{"formula": "monoclinic Nb3VB4", "sg": "Pm, #6", "xc": "PBE", "volume [Å³ per atom]": 11}
{"formula": "tetragonal WSi2", "sg": "I4/mmm", "xc": "AM05", "volume [Å³ per atom]": 13, "expt.": "volume 13.48 Å³/atom (diffraction)"}
{"formula": "cubic Ta3Sn", "sg": "Pm-3n, #223", "case": "+2.4% biaxial strain in the (001) plane", "xc": "PBEsol", "volume [Å³ per atom]": 19, "expt.": "unstrained Ta3Sn (Pm-3n): volume 18.36 Å³/atom (diffraction)"}
{"formula": "luzonite-type In0.25Ga0.75As", "xc": "GFN1-xTB (tight binding)", "volume [Å³ per atom]": 24}
{"formula": "InGa3AlAs5", "sg": "Imm2", "xc": "SevenNet-0 (machine-learned potential)", "volume [Å³ per atom]": 25}
{"formula": "cubic V6SiAs", "sg": "Pm-3, #200", "case": "-0.5% uniaxial strain along [001]", "xc": "PBE", "volume [Å³ per atom]": 13}
{"formula": "orthorhombic CoCu3", "sg": "Cmme, #67", "xc": "PBEsol", "volume [Å³ per atom]": 11}
{"formula": "trigonal GaAl2", "sg": "P-3m1, #164", "case": "+1.2% biaxial strain in the (0001) plane", "xc": "LDA", "volume [Å³ per atom]": 16}
{"formula": "cubic Cr3Ge", "sg": "Pm-3m, #221", "xc": "PBEsol", "volume [Å³ per atom]": 12}
{"formula": "tetragonal TaAs", "sg": "I41md, #109", "xc": "r²SCAN", "volume [Å³ per atom]": 17}
{"formula": "trigonal In2Ga2SSe3", "sg": "P3m1, #156", "case": "-2% biaxial strain in the (0001) plane", "xc": "PBE+D4", "volume [Å³ per atom]": 25}
{"formula": "rhombohedral Ga2LuAlO6", "sg": "R3, #146", "xc": "SevenNet-l3i5 (machine-learned potential)", "volume [Å³ per atom]": 10}
{"formula": "calcite-type InBO3", "sg": "R-3c, #167", "case": "-1.5% biaxial strain in the (10-10) plane", "xc": "PET-OMAD-S (machine-learned potential)", "volume [Å³ per atom]": 10, "expt.": "unstrained InBO3 (R-3c): volume 10.36 Å³/atom (296 K, diffraction)"}
{"formula": "monoclinic HfCl4", "sg": "P2/c, #13", "case": "+1% uniaxial strain along [001]", "xc": "PBE+D3(BJ)", "volume [Å³ per atom]": 27, "expt.": "unstrained HfCl4 (P2/c): volume 27.35 Å³/atom (diffraction)"}
{"formula": "KBr", "sg": "F-43m", "xc": "PET-OMat-S (machine-learned potential)", "volume [Å³ per atom]": 52, "expt.": "KBr (Fm-3m): volume 35.94 Å³/atom (diffraction)"}
{"formula": "tetragonal Rb5PI2", "sg": "P4/mmm, #123", "xc": "PBE+D3", "volume [Å³ per atom]": 54}